DFT results

When the (110) Fe3CoPt4 surface [P4/mmm, No. 123] (9.5-Å-thick slab) is calculated with HISS (remark: doubtful: the cells may be in different spin or electronic states, so their differences needn't come from the stated change), the density of states within about 0.2 eV of the Fermi level is 0.289 states/eV per atom, the spin polarisation near the Fermi level is -39.24 % and the largest spin moment on one atom is 3.610 μB. When the (010) surface of In3AsS3 [Cm] (8.1 Å film) is calculated with HSE06 hybrid DFT, the ionization potential is 6.53 eV. When Cd7Se5Te2 [R3m] is calculated with WC, the theoretical gap between filled and empty levels is 0.000 eV. When epsilon-InSe [P-6m2] is calculated with DFT-LDA, the theoretical gap between filled and empty levels is 0.183 eV. When a 2D slab of PtSe2Br2 [C2/m, No. 12] (1-layer slab) is calculated with GW (G0W0 from r2SCAN), the theoretical smallest direct gap is 2.216 eV. We ran r2SCAN meta-GGA on MgNi4Ga3 [R-3m, No. 166] and found that its volume is 12.3 Å³ per atom. We ran r2SCAN+rVV10 on the (010) Y3Sc7 surface [C2/m, No. 12] (4.7-Å-thick slab) and found that its surface energy is 1.18 J/m². When the (100) Pb3SSeTe surface [C2/m, No. 12] (6.5-Å-thick slab) is calculated with DFT (PBEsol), the surface energy is 0.53 J/m². When the (110) surface of TiTaNbRu3 [P4mm] (6.5 Å film) is calculated with vdW-DF2, the work function is 4.29 eV. When Fe6Pt2PdNi [P4mm, No. 99] is calculated with r2SCAN meta-GGA, the volume is 13.0 Å³ per atom. When a hafnium-on-titanium substitution (HfTi) in TiCoNiGa [F-43m, No. 216] (1 in every 8 substituted) is calculated with DFT (PBEsol), the substitution energy is 0.20 eV. We ran r2SCAN meta-GGA on In3Al3As4Sb2 [Cm, No. 8] and found that its lattice constant a is 15.86 Å, its lattice constant b is 4.260 Å and its lattice constant c is 10.22 Å. We ran DFT (PBEsol) on a neutral sulfur interstitial (S_i) in ordered Mg0.5Hg0.5S [R-3m, No. 166] (supercell size: 28 atoms, reference: pure elements) and found that its defect formation energy is 1.06 eV. When the (100) ThCr2Si2-type TbFe2Ge2 surface [I4/mmm, No. 139] (4.0-Å-thick slab) is calculated with DFT (PBEsol), the work function is 4.28 eV. When Al substituting for Zn in CoPdZnO4 [Imma] (1 in 4) is calculated with r2SCAN+rVV10 (remark: doubtful: the run may have ended in a false, metastable or unconverged electronic or spin state), the density of states within about 0.4 eV of the Fermi level is 0.445 states/eV per atom, the spin polarisation near the Fermi level is -17.49 % and the net spin moment of the cell is 8.08 μB. When a hafnium-on-titanium substitution (HfTi) in ordered TiIn0.5Ga0.5 [P4/mmm, No. 123] (1 in every 16 substituted) is calculated with v2-sregTM, the density of states within about 0.4 eV of the Fermi level is 0.728 states/eV per atom. We ran GW (G0W0 from HSE06) on a neutral oxygen-site vacancy (VO) (4-fold site) in Ba3SiO5 [P-43m, No. 215] (36-atom supercell) and found that its theoretical widest gap near the Fermi level is 4.029 eV and its theoretical gap between filled and empty levels is 4.029 eV. We ran HSE06 hybrid DFT on a neutral nickel-site vacancy (VNi) (site 2 of 3) in La2Ni3P4 [P-4m2, No. 115] (supercell size: 36 atoms, reference: pure elements) (remark: doubtful: it includes the strain energy of another functional's geometry) and found that its defect formation energy is 1.24 eV. We ran SOGGA on a germanium-on-phosphorus substitution (GeP) (site 2 of 3) in Al5P3AsSb [R3m, No. 160] (1 in every 12 substituted) (remark: doubtful: the moment doesn't fit the electron count, so bands are partly filled on this k-mesh) and found that its net spin moment of the cell is 0.556 μB and its largest spin moment on one atom is 0.040 μB. We ran DFT-LDA on the (110) TaRh2Al surface [P4/mmm, No. 123] (8.1-Å-thick slab) and found that its work function is 4.65 eV. When the (11-20) Sn2GeSe3 surface [P3m1, No. 156] (8.2-Å-thick slab) is calculated with HISS, the theoretical smallest direct gap is 1.609 eV. In the lab, MgB7 (Imma) shows a band gap of 1.9 eV (single crystal, UV-vis spectroscopy). We ran HISS+SOC on MgB7 [Imma] and found that its theoretical widest gap near the Fermi level is 2.499 eV and its theoretical gap between filled and empty levels is 2.499 eV. When a (010)-oriented slab of Au5Cu (approximately 8 Å in thickness, {11-20}-oriented in the parent hexagonal frame, palladium in place of the outermost gold) is calculated with HSE06 hybrid DFT, the work function is 4.91 eV. We ran DSH on neutral antisite mercury on the tellurium sublattice (HgTe) (next to 1 Cd, 1 Hg and 2 Zn) in Cd2HgZnTe4 [Pm, No. 6] (32-atom supercell) and found that its theoretical widest gap near the Fermi level is 1.351 eV and its theoretical gap between filled and empty levels is 1.351 eV. We ran r2SCAN meta-GGA on a neutral indium-site vacancy (VIn) (site 2 of 4) in CaY2In9 [P4/mmm, No. 123] (24-atom supercell) and found that its mean outward shift of the defect site's first shell of neighbours is -0.045 Å and its largest shift of a host atom is 0.162 Å. When Mg2SbAsSe6 [R3, No. 146] is calculated with HSE06+D3, the volume is 26.2 Å³ per atom. We ran HSE03 on In6N3PAs2 [P3m1, No. 156] and found that its density of states within about 0.4 eV of the Fermi level is 0.100 states/eV per atom. We ran r2SCAN meta-GGA on a (001)-oriented slab of Sc4TiSb5 (~14 Å thick ({100} of the parent cubic lattice), outermost Sc replaced by La) and found that its work function is 4.66 eV. When the (110) surface of Mg4La2AuAg [Amm2] (9.9 Å film) is calculated with r2SCAN meta-GGA, the mean distance to the nearest neighbour is 2.847 Å, the distance between the film's outermost nuclei is 9.355 Å and the shortest distance between two atoms is 2.711 Å. We ran WC on Ag2Ga2GeO6 [C2/m, No. 12] and found that its hole mass (harmonic mean over directions) is 1.707 m_e. When TaIr2Cu [I4/mmm, No. 139] is calculated with PET-MAD-S 1.6 (machine-learned potential), the shear modulus (Hill average) is 85.24 GPa, the Young's modulus (Hill average) is 228.0 GPa, the elastic constant C11 is 290.4 GPa, the elastic constant C12 is 201.4 GPa, the elastic constant C13 is 207.5 GPa and the elastic constant C33 is 286.4 GPa. We ran MACE-MPA-0 (machine-learned potential) on a neutral hydrogen-site vacancy (VH) in SrAsH [R3m, No. 160] (supercell size: 48 atoms, reference: pure elements) and found that its defect formation energy is 0.42 eV.